Calculated properties

Crystal; Symmetry; Case; experiment; Method; Remark; Result
AlCu; C2/m, No. 12; -; AlCu (η2, C2/m): formation enthalpy = -39.9 kJ/mol; AM05; doubtful: it includes the strain energy of another functional's geometry; heat of formation -0.14 eV/atom
Cl₂F₆RuV; Fm3̄m, No. 225; -; -; PBE; doubtful: a missing or small moment may come from starting with too little spin, or none; cell parameter a 8.014 Å
CdF₉K₃Mg₂; P3̄m1, No. 164; -; -; LDA; doubtful: it includes the strain energy of another functional's geometry; ΔH_mix relative to KMgF₃ (Pm3̄m) and KCdF₃ (Pm3̄m) 0.851 meV/atom
TiMoAl4; Amm2; neutral Ti vacancy, under -1% of biaxial strain in the (010) plane (on the ordered crystal's own axes), 36-atom cell; -; PBEsol; -; density of states N(E) averaged over approximately E_F ± 0.4 eV 0.609 states/eV per atom
Se; P3₁21, No. 152; neutral single vacancy, 27-atom simulation cell; -; LDA; -; largest local magnetic moment (spin contribution) 0.000 μB
BiBrCdO₂; P2₁/m, No. 11; (010) surface plane, d_slab = 6.3 Å; -; PBE; doubtful: it includes the strain energy of another functional's geometry; surface energy per unit area 0.54 J/m²
B20 MnSi; P2₁3, No. 198; (001) surface plane, d_slab = 4.5 Å; -; r2SCAN; -; electron work function 4.38 eV
Al₃As₃Bi₂Ga₃Sb; Cm, No. 8; (010) surface plane, d_slab = 12.8 Å; -; PBE; -; ionization potential (IP) 4.46 eV
GeO₄Th; I4₁/amd, No. 141; (110) surface plane, d_slab = 12.8 Å; -; rVV10; doubtful: it includes the strain energy of another functional's geometry; surface energy per unit area 1.29 J/m²
low cristobalite (O₂Si); -; (001) surface plane, d_slab = 7.1 Å; O2Si (phase not stated): mean surface energy = 0.287 J/m²; LDA; doubtful: it includes the strain energy of another functional's geometry; surface energy per unit area 2.16 J/m²
Si4Ge3C; P-43m; Al substituting for Si, 25% Al; -; WC; -; density of states N(E) averaged over approximately E_F ± 0.4 eV 0.275 states/eV per atom
MgO₄Zn₃; Cm, No. 8; -; MgO4Zn3 (alloy, P63mc): band gap = 3.83 eV (film, optical absorption); PBE0@PBE; -; calculated energy gap 3.85 eV
Al₂SSe; -; neutral missing Se atom in a sheet, 36-atom simulation cell; -; PBE+D3; doubtful; ionization potential (IP) 5.59 eV
N₄Si₂Zr; Fd3̄m, No. 227; -; -; PBEsol; -; volume 10.0 Å3/atom
BaNaP; P6̄2m, No. 189; (101̄0) surface plane, d_slab = 20.4 Å; -; r2SCAN; -; surface energy per unit area 0.64 J/m²
LiS₂Sc; R3̄m, No. 166; (112̄0) surface plane, d_slab = 7.4 Å; -; PBE; -; surface energy per unit area 0.77 J/m²
CdO; Fm-3m; (001) surface, 20.9 Å film; -; revPBE+D3(BJ); -; density of states N(E) averaged over approximately E_F ± 0.2 eV 0.037 states/eV per atom
SiSn; Pmma; (001) surface, 18.3 Å film, hydrogen-capped; -; SevenNet-l3i5+D3(BJ) (machine-learned potential); -; surface energy referenced to the bulk and molecular H₂ 1.463 J/m²
Hf8C5; R-3m; -; -; WC; -; density of states N(E) averaged over approximately E_F ± 0.4 eV 0.412 states/eV per atom
m-O₂Zr; -; (001) surface plane, d_slab = 5.2 Å; -; PBEsol; -; ionization potential (IP) 7.13 eV
TiSi; Cmmm; (010) surface, 10.5 Å film; -; PBE; -; density of states N(E) averaged over approximately E_F ± 0.2 eV 0.721 states/eV per atom
Ba2CaIrO6; Fm-3m; -; -; LDA; doubtful; density of states N(E) averaged over approximately E_F ± 0.4 eV 0.624 states/eV per atom
As₃Ga₂In; P3m1, No. 156; (112̄0) surface plane, d_slab = 6.3 Å; -; WC; doubtful: it includes the strain energy of another functional's geometry; surface energy per unit area 0.65 J/m²
GaTa4Se8; F-43m; -; -; r2SCAN+rVV10; doubtful; density of states N(E) averaged over approximately E_F ± 0.4 eV 0.379 states/eV per atom
PaSb₂; -; (100)-oriented film, ca. 9 Å thick; -; HSEsol; doubtful: this k-mesh is coarse for a metal; EA 4.19 eV
Ag3Sb; Pmm2; Zn substituting for Ag (site 2 of 3), under -0.5% of biaxial strain in the (001) plane, 8.33% Zn; -; PBEsol; -; density of states N(E) averaged over approximately E_F ± 0.4 eV 0.294 states/eV per atom
rhombohedral Sb; R3̄m, No. 166; neutral N interstitial, 32-atom simulation cell; -; PBE; -; density of states N(E) averaged over approximately E_F ± 0.4 eV 0.267 states/eV per atom
HfRe₂; P6₃/mmc, No. 194; (101̄0) surface plane, d_slab = 13.6 Å; -; optB88-vdW; doubtful: it includes the strain energy of another functional's geometry; surface energy per unit area 3.03 J/m²
AlInNSb; P3m1, No. 156; (112̄0) surface plane, d_slab = 5.8 Å; -; PBEsol; -; surface energy per unit area 0.43 J/m²
SnSiC2; P3m1; -; -; PET-OMat-S (machine-learned potential); -; "shear modulus (VRH average) 116.3 GPa; VRH-averaged elastic modulus E 279.6 GPa; elastic modulus C11 317.2 GPa; elastic modulus C12 83.18 GPa; elastic modulus C13 57.59 GPa; elastic modulus C33 381.2 GPa"
1T-Se₂Ti; -; substitutional Bi impurity at the Ti site, 1 in every 9 substituted; -; r2SCAN+rVV10; -; density of states N(E) averaged over approximately E_F ± 0.4 eV 0.244 states/eV per atom
MoPtS₃Se; Pm, No. 6; -; -; rVV10; -; net spin moment 0.01 μB/atom